Computed values

PBE+D3(BJ) run on orthorhombic LiBiCl2Br2 in Cmmm finished: calculated direct band gap = 2.906 eV
DFT-HSE06 run on InGaNAs, film with its surfaces parallel to the (11-20) planes, around 7 Å in thickness, indices relative to the ordered structure's axes, outermost As exchanged for Sb finished: calculated direct band gap = 0.576 eV
HSE06@PBE run on tetragonal SiO2 in I-4 finished: calculated direct band gap = 7.430 eV [experimental value: SiO2 (P42/mnm): optical gap 8.75 eV (single crystal, 290 K, optical absorption threshold)]
LAK run on tetragonal PtS in P42/mmc finished: calculated direct band gap = 1.010 eV [experimental value: optical gap 0.8 eV (298 K)]
DFT-PBE run on In2Si2O7 in C2/m, (110) surface, 15.7 Å film finished: calculated direct band gap = 2.285 eV
PBEsol+D3(BJ)-ATM+SOC run on 3R-WS2 in R3m, sheet, 1 layer finished: calculated direct band gap = 1.776 eV [experimental value: bulk WS2 (3R, R3m): smallest direct gap 2.06 eV (77 K, A exciton transition energy, exciton binding not added)]
DFT-HSE06 run on B1 CaSe, (110) facet, d_slab = 6.3 Å finished: calculated direct band gap = 1.978 eV [experimental value: bulk CaSe (NaCl structure, Fm-3m): smallest direct gap 4.9 eV (2 K, at X)]
BLYP run on antifluorite Li2S in Fm-3m, (110) surface, 6.0 Å film finished: calculated direct band gap = 3.362 eV